We ran TPSS on Sn2GeSeTe2 (space group P3m1, #156) and found that its effective mass of electrons is 0.37 m₀.
When the (11-20) surface of Cd5S3SeTe (space group R3m) (8.5 Å film) is calculated with HSE06, the electron affinity (EA) is 3.9 eV.
When Hg3ZnSe2S2 (space group Pm, #6) is calculated with PET-MAD-S 1.6 (machine-learned potential), the enthalpy of formation is -0.4 eV per atom.
When Sr2NI (R-3m) is measured, a = 4.005, c = 23.055 Å (150 K, diffraction). When strontium nitride iodide (space group R-3m, #166) is calculated with PBEsol, the unit-cell edge length a is 3.964 angstrom and the length of lattice vector c is 23.07 angstrom.
We ran WC on the (0001) surface of Li3Ga2 (space group R-3m) (13.8 Å film) and found that its density of states N(E) averaged over approximately EF ± 0.2 eV is 0.387 states/eV per atom.
We ran PBEsol on Ta2VC3 (space group Immm, #71) and found that its density of states N(E) averaged over approximately EF ± 0.2 eV is 0.426 states/eV per atom, its GH is 215.7 GPa and its Hill-averaged Young's modulus is 531.4 GPa.
Experiment gives TiO2 (rutile, P42/mnm) a mean surface energy of 2.2 J/m² (anhydrous surface). When the titanium(IV) oxide (10-11) surface (space group P6_222, #180) (slab thickness = 7.8 Å) is calculated with SevenNet-0 (machine-learned potential), the γ_surf is 0.3 J/m².
When AlIn3P2AsSb (space group Cm) is calculated with PBEsol, the mean In–neighbor distance (4 nearest neighbors) is 2.633 angstrom and the mean Al–neighbor distance (4 nearest neighbors) is 2.493 angstrom.